Calculations on the Ti-Ir-Au compound TiIr2Au in #123 (in the TiIr2Cu lattice) with HSE06 yield a density of states N(E) averaged over approximately EF ± 0.2 eV of 0.453 states/eV per atom and an average vF of 5.169 10⁵ m/s. With rev-vdW-DF2, we obtain for ordered Ga0.75Al0.25As0.5Sb0.5 in #25 (under biaxial strain of -0.8% in the (100) plane) a cell volume per atom of 27 A^3/atom. With r2SCAN, we obtain for Al2GeSe in I-42d (+2% biaxial strain in the (001) plane) a lowest q = 0 optical phonon frequency ν_opt (minus sign if imaginary) of 96.14 cm⁻¹, a ⟨ε∞⟩ of 9.335 and an isotropically averaged refractive index n(λ → ∞) of 3.055. Calculations on WC-type NbN in #187 with PBEsol (remark: doubtful) yield a ħω_p,c of 1.405 eV. Experimentally, NbN (Fm-3m) has a plasma energy of 10.6 eV (film, ellipsometry). Calculations on graphite (C) in P63/mmc (+1.2% shear strain between [11-20] and [0001]) with BEEF-vdW (remark: doubtful: it relaxed to a cell whose proportions differ from the given one's by over 8%) yield a strain energy per atom of 0.010 meV atom⁻¹ and a shearing stress (τ) of 0.020 GPa. Calculations on the Ag-Al compound AgAl4 in #166 (+2% [11-20] uniaxial strain) with HSE06 yield a lowest q = 0 optical phonon frequency ν_opt (minus sign if imaginary) of 73.10 cm⁻¹. With PBEsol, we obtain for the Ru-Pt-Zn compound RuPt2Zn in #119 a Debye temperature from elastic constants of 336.5 K. Calculations on cesium potassium lead oxide (CsKPb2O3) in #5 with r2SCAN yield a static relative permittivity of 10.